First-principles data

Formula & Space group & System & measured & Theory & Remark & Result \\
\hline
ScZrIn & I4mm & - & - & HSE06 & - & lowest optical phonon frequency at Γ (imaginary shown as negative) 129.2 cm-1 \\
Sc6InGa2S3 & C2/m & - & - & LDA & doubtful: it includes the strain energy of another functional's geometry & E$_{form}$ -1.37 eV/atom \\
LaMg$_6$Al$_2$ & P4/mmm & - & - & PET-OMat-S (machine-learned potential) & - & E$_{form}$ -0.14 eV/atom \\
Y$_3$CuZn$_2$Al$_3$ & P$\bar{6}$2m & - & - & PBEsol & - & average volume per atom 19.2 Å^3/atom \\
Ba1 Ni1 O2 & Cmcm, No. 63 & +2.4% shear strain between [001] and [010] & - & TPSSh & - & theoretical direct gap E$_g$,dir 1.783 eV; ΔE vs. the undeformed cell 0.648 meV/atom; shear stress 0.556 GPa \\
SnGe & Pmma & - & - & optB88-vdW & - & N(E) within ~0.2 eV of E$_F$ 0.123 states/eV per atom \\
SrPbSn$_2$O$_6$ & R3 & uniaxial [0001] strain of +1.6%, laterally clamped & - & PBEsol & without LO-TO splitting & highest-frequency Γ mode without LO–TO splitting 579 cm-1 \\
Li$_2$MgZnSb$_2$ & P$\bar{4}$m2 & - & - & LDA & without LO-TO splitting & highest-frequency Γ mode without LO–TO splitting 362 cm-1 \\
Pd$_3$Sn & Pmmn & - & Pd3Sn (Pm-3m): volume 15.61 Å³/atom (diffraction) & PET-OMAD-S (machine-learned potential) & - & average volume per atom 15.7 Å^3/atom \\
LiLuTe$_2$ & P3m1 & - & - & PBEsol & - & hole conductivity effective mass (directional harmonic mean) 0.294 m0; modulus of rigidity (Hill average) 8.72 GPa; Young's modulus (Voigt–Reuss–Hill average) 24.00 GPa; elastic constant C$_{11}$ 64.69 GPa; elastic constant C$_{12}$ 20.51 GPa \\
CaPtIn2 & Cmcm & - & band gap 0 eV (metallic, no gap) & r2SCAN & - & theoretical band gap 0.00 eV \\
BaPdAgCd & R3m & - & - & MACE-MPA-0 (machine-learned potential) & - & E$_{form}$ -0.40 eV/atom \\